When a sheet of WSeTe is calculated with HSE06 (remark: doubtful), the electron affinity χ is 3.67 eV.
We ran PBE on PtNiSi2 [Pmn21] (+2.25% uniaxial strain along [010], other dimensions held) and found that its avg. NN distance rNN is 2.378 Å, its shortest bond length from Ni to its first coordination sphere is 2.379 Å and its longest center-to-vertex distance in the Ni coordination polyhedron is 2.873 Å.
We ran r2SCAN+rVV10 on TiPtSe4 [#10] and found that its calculated band gap is 0.00 eV.
Experimentally, unstrained Pt2Si (I4/mmm) has a volume of 15.49 Å³/atom (diffraction). We ran CHGNet 0.3.0 (machine-learned potential) on Pt2Si [I4/mmm] (+1.5% uniaxial strain along [001]) and found that its atomic volume is 15.8 Å³/atom.
When La2NiSi3 [#187] is calculated with PBEsol, the atomic volume is 20.3 Å³/atom.
When GaAlO3 (alloy, R-3c) is measured, the band gap is 6.45 eV (film, XPS energy-loss onset). We ran GW (G₀W₀@PBE) on GaAlO3 [#161] and found that its calculated smallest valence-to-conduction band gap at the same k-point is 6.244 eV.
We ran AM05 on ordered Ba0.5Sr0.5O [#166] (biaxial ε∥ = -2.4%, (11-20) plane) and found that its E_strain is 11.24 meV/atom and its mean biaxial stress (tension positive) is -4.050 GPa.
In the lab, InN (P63mc) shows a volume of 15.39 Å³/atom (diffraction). We ran r2SCAN on rock-salt InN [Fm-3m] and found that its atomic volume is 12.7 Å³/atom.
We ran MACE-MPA-0 (machine-learned potential) on W2CoAl5 [P4/mmm] (+0.5% uniaxial strain along [100]) and found that its E_strain is -0.014 meV/atom and its stress along the uniaxial loading direction (positive for tension) is -0.052 GPa.
When B2 RhAl [Pm-3m] is calculated with AM05, the density of states within about 0.2 eV of the Fermi energy is 0.265 states/eV per atom and the average electron speed at the Fermi level is 5.718 10⁵ m/s.
We ran PBE on CoNi3Si8 [#221] and found that its unit-cell parameter a is 5.407 Å, its ρ_calc is 4.828 g/cm^3, its avg. NN distance rNN is 2.329 Å, its shortest bond length from Si to its first coordination sphere is 2.323 Å and its longest center-to-vertex distance in the Si coordination polyhedron is 2.348 Å.
We ran B3LYP on Y2GeMoS8 [#119] and found that its calculated band gap is 1.94 eV.
When MgPd [#221] (in the MgAu lattice) is calculated with BLYP (remark: without LO-TO splitting), the ω_max(Γ) is 164 cm-1.
When CdI2-type stannic selenide is calculated with optB88-vdW, the bulk modulus B0 is 35 GPa.
We ran PBE on HfZr2N3 [#164] and found that its E_form is -1.72 eV/atom.
When Co2Pd [Immm] (+3% biaxial strain in the (001) plane, other dimensions held) is calculated with PBE, the calculated band gap is 0.00 eV.
Measurements on unstrained B (β-rhombohedral, R-3m) find an electron mass of 4.5 m_e. We ran LDA on α-elemental boron [#166] (ε_biax = -2.4% in the (10-10) plane, all other strains zero) and found that its average electron effective mass is 2.61 m0.
We ran SevenNet-l3i5 (machine-learned potential) on VAu4 [I4/m] (-2.4% biaxial strain in the (110) plane) and found that its E_strain is 5.716 meV/atom and its mean biaxial stress (tension positive) is -2.127 GPa.
We ran MACE-MPA-0 (machine-learned potential) on PtNi3SiGe3 [#6] (remark: without LO-TO splitting) and found that its ω_max(Γ) is 351 cm-1.
When Cs2PdF6 [#225] is calculated with r2SCAN (remark: without LO-TO splitting), the ω_max(Γ) is 588 cm-1.
Experimentally, unstrained Si3N4 (P63/m) has a volume of 10.40 Å³/atom (295 K, diffraction). We ran PBEsol on beta-Si3N4 [P63/m] (-0.8% biaxial strain in the (11-20) plane) and found that its atomic volume is 10.4 Å³/atom.
Experimentally, ZnS (F-43m) has a band gap of 3.66 eV (zincblende, 300 K). When zincblende zinc monosulfide [#216] is calculated with GW (G₀W₀@LDA), the calculated band gap is 3.15 eV.
We ran PBE on ordered InP0.25As0.75 [#121] and found that its E_form is -0.24 eV/atom.
We ran PET-OMAD-S (machine-learned potential) on CuAu-ordered Al0.5Ga0.5N and found that its atomic volume is 10.9 Å³/atom.
When fluorite-type lutetium dihydride [#225] (biaxial ε∥ = +1.5%, (110) plane) is calculated with r2SCAN, the softest optical mode frequency at q = 0 (negative if unstable) is 921.6 cm-1.
We ran PBEsol on Sc2InAl2N5 [Immm] (at 3 GPa) and found that its longest center-to-vertex distance in the N coordination polyhedron is 2.263 Å and its volumetric strain is -1.338 %.
When RbCuMnN2 [P-4m2] (at 3 GPa) is calculated with PBE, the atomic volume is 16.0 Å³/atom.
When W2S3Se [P-3m1] (+1.2% biaxial strain in the (0001) plane) is calculated with PBE+D3(BJ), the unit-cell parameter a is 3.222 Å, the c-axis lattice parameter is 24.52 Å, the ρ_calc is 8.176 g/cm^3, the avg. NN distance rNN is 2.438 Å, the shortest bond length from Se to its first coordination sphere is 2.531 Å and the longest center-to-vertex distance in the Se coordination polyhedron is 2.531 Å.
We ran PBEsol on VW3Ge2Si6 [Cm] (+1% biaxial strain in the (100) plane) and found that its unit-cell parameter a is 7.864 Å, its b-axis length is 4.590 Å, its c-axis lattice parameter is 9.176 Å, its ρ_calc is 9.188 g/cm^3, its avg. NN distance rNN is 2.591 Å and its shortest bond length from Ge to its first coordination sphere is 2.579 Å.
We ran LDA on W3NbS7Se [#156] (remark: doubtful: it includes the strain energy of another functional's geometry) and found that its E_form is -1.17 eV/atom.
When Os4HgPb [#187] is calculated with PBE, the density of states within about 0.2 eV of the Fermi energy is 1.169 states/eV per atom, the electron spin polarization in an energy window around EF is 1.44 % and the largest single-site spin moment (m_max) is 0.550 μB.
We ran PBEsol on ScMg2Se3F [P-6m2] and found that its softest optical mode frequency at q = 0 (negative if unstable) is 87.03 cm-1, its orientationally averaged electronic relative permittivity εr,∞ is 7.887 and its orientationally averaged refractive index in the long-wavelength limit is 2.808.